Calculated properties

RbCrO2 (R-3m, no. 166) was studied in r2SCAN, where its heat of formation equals -2.0 eV/atom.

Co2FeSi (Fm-3m, no. 225) was studied in r2SCAN, where its heat of formation equals -0.4 eV/atom. As measured, it has a formation enthalpy of -154 kJ/mol (powder, 298 K, high-temperature direct synthesis calorimetry).